When orthorhombic HfNb2Mo (space group Immm, No. 71) is calculated with PET-MAD-S 1.6 (machine-learned potential), the bulk modulus B0 is 138 GPa.
We ran PET-OMAD-S (machine-learned potential) on rhombohedral ordered PtSi0.25Ge0.75 (space group R3m, No. 160) (on the lattice of Sn4SiGe3) (remark: doubtful: a control may not isolate what it is meant to, or may not be quite as described) and found that its min. optical phonon freq. at Γ (imag. as negative) is 21.33 cm^-1.
We ran rVV10 on HfMoSe3Te (space group P3m1) and found that its mean atomic volume is 24.5 Å³/atom.
We ran hybrid DFT (HSE06) on orthorhombic ordered HfTa0.5Nb0.5Ge (space group Immm, No. 71) and found that its density of states within about 0.4 eV of the Fermi energy is 0.356 states/eV per atom.
We ran OFR2 on Y6Ge3Se2S (space group C2/m) and found that its calculated band-gap energy is 0.00 eV.
When cubic HfFe5 (space group F-43m, No. 216) (+2.4% uniaxial strain along [110]) is calculated with PET-OMat-S (machine-learned potential) (remark: without LO-TO splitting), the ω_max(Γ) is 383 cm^-1.
When Al2PAs (space group R3m) is calculated with hybrid DFT (HSE06), the calculated band-gap energy is 2.07 eV.
We ran optB88-vdW on rhombohedral PtTe (space group R-3m, No. 166) (+1.6% biaxial strain in the (0001) plane, other dimensions held) and found that its min. optical phonon freq. at Γ (imag. as negative) is 81.77 cm^-1.
When tetragonal Fe3GaAl2 (space group P4/mmm, No. 123) is calculated with PET-OMat-S (machine-learned potential) (remark: without LO-TO splitting), the ω_max(Γ) is 329 cm^-1.
When rhombohedral ordered Mg0.2Zn0.8Se (space group R3m, No. 160) is calculated with PET-MAD-S 1.6 (machine-learned potential), the ΔEf is -0.98 eV/atom.
When orthorhombic ordered Mg0.25Zn0.75S0.5Te0.5 (space group Amm2, No. 38) is calculated with PET-OMAD-S (machine-learned potential), the min. optical phonon freq. at Γ (imag. as negative) is 48.14 cm^-1.
When trigonal Sn2GeSTe2 (space group P3m1, No. 156) (at 2 GPa) is calculated with DFT (r2SCAN), the mean atomic volume is 27.2 Å³/atom.
When cubic BN (boron nitride) (space group F-43m, No. 216) (-1.5% uniaxial strain along [111]) is calculated with DFT (r2SCAN), the mean atomic volume is 5.8 Å³/atom. When unstrained BN (F-43m) is measured, the volume is 5.91 Å³/atom (diffraction).
We ran PET-OMat-S (machine-learned potential) on V4CN3 (space group Cmm2) and found that its min. optical phonon freq. at Γ (imag. as negative) is 299.4 cm^-1.
We ran DFT (PBEsol) on MnSnNi10 (space group C2/m) and found that its bulk modulus B0 is 204 GPa.
When orthorhombic MnCoRhSn (space group Pmmm, No. 47) is calculated with DFT (r2SCAN) (remark: doubtful: it relaxed to a cell whose proportions differ from the given one's by over 8%; without LO-TO splitting), the ω_max(Γ) is 249 cm^-1.